DFT results

DFT (PBE) gives a 2D sheet of MoSSe a lattice constant a of 3.249 Å and a height between the outermost atoms of 3.232 Å. DFT (PBEsol) gives a film with its surfaces parallel to the (110) planes of InPbTe2 (thickness ≈ 13 Å, indexed as {100} in the underlying cubic cell) a lattice constant a of 6.302 Å, a lattice constant b of 6.306 Å, a mean distance to the nearest neighbour of 3.053 Å and a height between the outermost atoms of 9.838 Å. DFT (PBE) predicts that NbWO4 (Cmmm) has a lattice constant a of 7.041 Å, a lattice constant b of 7.099 Å, a lattice constant c of 2.797 Å, a density of 8.092 g/cm³, a mean distance to the nearest neighbour of 2.009 Å and a shortest distance between two atoms of 1.970 Å. DFT-LDA predicts that the point defect S_{N} in NbW2C2N (P3m1) (1-in-4 replacement) has a lattice constant a of 2.934 Å, a lattice constant c of 8.603 Å, a mean distance from the doped site to its 6 nearest neighbours of 2.314 Å and a change in volume per atom of 3.449 %. r2SCAN meta-GGA gives chalcopyrite CdGeAs2 a lattice constant a of 5.984 Å, a lattice constant c of 11.31 Å, a density of 5.494 g/cm³, a mean distance to the nearest neighbour of 2.497 Å and a shortest distance between two atoms of 2.447 Å. Experiment gives it a = 5.943, c = 11.217 Å (chalcopyrite, 298 K) and a density of 5.61 g/cm³ (298 K, pycnometry). r2SCAN meta-GGA gives Nb2AsP (Cc) a lattice constant a of 9.611 Å, a lattice constant b of 9.611 Å and a lattice constant c of 6.279 Å. DFT (PBE) predicts that a (110) film of Pd (about 8 Å thick) has a lattice constant a of 2.789 Å, a lattice constant b of 3.944 Å, a mean distance to the nearest neighbour of 2.712 Å and a height between the outermost atoms of 6.784 Å. r2SCAN meta-GGA predicts that the point defect Sn_{W} (next to 3 Ge and 7 Si) in ordered W0.5Mo0.5Ge0.75Si1.25 (Amm2) (25% Sn-doped) has a lattice constant a of 9.362 Å, a lattice constant b of 4.659 Å, a lattice constant c of 8.065 Å, a mean distance from the doped site to its 10 nearest neighbours of 2.780 Å and a change in volume per atom of 4.471 %. rev-vdW-DF2 gives WMo3Se6Te2 (P3m1) a lattice constant a of 3.359 Å and a lattice constant c of 26.60 Å. DFT (PBE) gives P substituting for Bi (site 6 of 6) in GaAlBi2 (P1) (1 in 12) a lattice constant a of 4.490 Å, a lattice constant b of 7.376 Å, a lattice constant c of 11.86 Å, a mean distance from the doped site to its 4 nearest neighbours of 2.481 Å and a change in volume per atom of -3.914 %. PBE+D3(BJ) gives Bi substituting for S (site 4 of 5) in Hf3S5Se (P3m1) (5% Bi) a lattice constant a of 3.611 Å, a lattice constant c of 17.83 Å, a mean distance from the doped site to its 3 nearest neighbours of 2.987 Å and a change in volume per atom of 1.878 %. r2SCAN meta-GGA predicts that Cd3In (Pm-3m) has a lattice constant a of 4.499 Å, a density of 8.245 g/cm³, a mean distance to the nearest neighbour of 3.181 Å and a mean distance from Cd to its 12 nearest neighbours of 3.181 Å. DFT (PBEsol) predicts that Mg2GeO4 (Imma) has a lattice constant a of 5.827 Å, a lattice constant b of 11.78 Å and a lattice constant c of 8.396 Å. DFT (PBEsol) predicts that MnCr2O4 (I4_1md) has a lattice constant a of 5.944 Å and a lattice constant c of 8.191 Å. DFT (PBE) predicts that ordered HfSn0.5Si0.25Ge0.25O4 (Pmmm) has a lattice constant a of 6.264 Å, a lattice constant b of 6.706 Å, a lattice constant c of 6.737 Å, a density of 7.675 g/cm³, a mean distance to the nearest neighbour of 1.962 Å and a mean distance from Sn to its 6 nearest neighbours of 2.090 Å. DFT (PBEsol) gives Sc2O3 (C2/m) a lattice constant a of 11.79 Å, a lattice constant b of 3.137 Å, a lattice constant c of 6.720 Å, a density of 3.863 g/cm³, a mean distance to the nearest neighbour of 2.024 Å and a β of the conventional cell of 107.4 °. Experimentally, Sc2O3 (Ia-3) has a density of 3.86 g/cm³ (calculated theoretical (pore-free) density). DFT (PBE) predicts that Li4H3ZnN3 (Imm2) has a lattice constant a of 3.629 Å, a lattice constant b of 10.56 Å and a lattice constant c of 4.745 Å. DFT-LDA predicts that a 2D sheet of BiSb3Te6 has a lattice constant a of 4.215 Å, a lattice constant b of 7.312 Å and a height between the outermost atoms of 7.355 Å. DFT (PBEsol) gives CoCu (P6_3/mmc) a lattice constant a of 2.463 Å, a lattice constant c of 8.338 Å, a density of 9.288 g/cm³, a mean distance to the nearest neighbour of 2.463 Å and a shortest distance between two atoms of 2.463 Å. DFT (PBE) gives In substituting for Hg in HgTe (P3221) (1 in 12) a lattice constant a of 4.680 Å, a lattice constant c of 10.61 Å, a mean distance from the doped site to its 2 nearest neighbours of 2.884 Å and a change in volume per atom of -1.811 %. DFT (PBEsol) predicts that Mg2AsBr (R3m) has a lattice constant a of 4.378 Å and a lattice constant c of 20.50 Å. DFT (PBEsol) gives RuSbS (P21/c) a lattice constant a of 6.177 Å, a lattice constant b of 6.108 Å, a lattice constant c of 6.185 Å, a density of 7.815 g/cm³, a mean distance to the nearest neighbour of 2.402 Å and a β of the conventional cell of 111.8 °. Experimentally, it has a density of 7.76 g/cm³ (arsenopyrite type, 298 K, X-ray density). DFT (PBEsol) predicts that the point defect Sn_{P} (site 4 of 5) in In6P5Sb (P1) (1-in-15 replacement) has a lattice constant a of 4.242 Å, a lattice constant b of 8.539 Å, a lattice constant c of 9.520 Å, a mean distance from the doped site to its 4 nearest neighbours of 2.730 Å and a change in volume per atom of 1.585 %. DFT (PBEsol) predicts that Ga4AlPAs4 (Cm) has a lattice constant a of 13.17 Å, a lattice constant b of 3.973 Å, a lattice constant c of 9.730 Å, a density of 4.770 g/cm³, a mean distance to the nearest neighbour of 2.414 Å and a β of the conventional cell of 119.5 °. PBE+D3(BJ) predicts that InSbSeTe2 (R3m) has a lattice constant a of 4.179 Å, a lattice constant c of 28.64 Å, a density of 6.562 g/cm³, a mean distance to the nearest neighbour of 2.921 Å and a mean spacing of the layers of 9.548 Å. r2SCAN meta-GGA predicts that cubic SnTe has a lattice constant a of 6.376 Å. In experiments on SnTe (Fm-3m), a = 6.31 Å (single crystal, single-crystal X-ray diffraction). PBE+D3(BJ) predicts that TaSe2 (P6_3/mmc) has a lattice constant a of 3.425 Å, a lattice constant c of 12.69 Å, a density of 8.728 g/cm³, a mean distance to the nearest neighbour of 2.596 Å and a mean spacing of the layers of 6.347 Å. When it is measured, a = 3.431 Å (2H) and the density is 8.66 g/cm³ (2H). PBE+D3(BJ) predicts that ordered W0.75Mo0.25SSe (Pmm2) has a lattice constant a of 3.213 Å, a lattice constant b of 12.46 Å and a lattice constant c of 5.565 Å. DFT (PBEsol) gives ordered Sn0.5Si1.5GeC (R3m) a lattice constant a of 3.602 Å and a lattice constant c of 35.98 Å. DFT (PBE) gives Ti substituting for Fe in rhombohedral BiFeO3 (R3c) (1 in 6) a lattice constant a of 5.645 Å, a lattice constant c of 14.07 Å, a mean distance from the doped site to its 6 nearest neighbours of 2.013 Å and a change in volume per atom of 0.842 %. r2SCAN meta-GGA predicts that a 2D sheet of ordered In0.5Ga0.5S has a lattice constant a of 3.730 Å and a height between the outermost atoms of 4.891 Å. DFT (PBE) predicts that ordered Cd0.5Hg0.5Te (R3m) has a lattice constant a of 4.697 Å and a lattice constant c of 22.99 Å.